Computed values

C2H4NaO6P (P2/c) by r2SCAN+rVV10 => V/N 10.1 Å^3/atom [measured: volume 10.47 Å³/atom (diffraction)]
triclinic C$_5$H$_{11}$Cl$_2$NO$_2$PtS (P1) by r2SCAN+rVV10 => V/N 10.7 Å^3/atom [measured: volume 11.08 Å³/atom (130 K, diffraction)]
monoclinic MgVP$_2$O$_7$ (C2) by r2SCAN+U => NN P–O separation 1.52 Å, NN Mg–O separation 2.08 Å, NN V–O separation 2.10 Å
C13H12O2S2 (P21) by HSE => calculated smallest valence-to-conduction band separation at the same k-point 3.58 eV, calculated E$_g$ (with SOC) 3.58 eV